Q: What does r2SCAN give for Ba2SrCu3O6 [C2/m] (+2.4% biaxial strain in the (100) plane)?
A: The lowest Γ-point phonon frequency excluding acoustic modes (imaginary reported as negative) is 102.3 cm⁻¹.

Q: What does Hartree-Fock give for BaZnO2 [No. 152] (-3% uniaxial deformation along [1-100])?
A: The volume per atom is 17.4 Å3/atom.
As measured, unstrained BaZnO2 (P3121) has a volume of 17.00 Å³/atom (diffraction).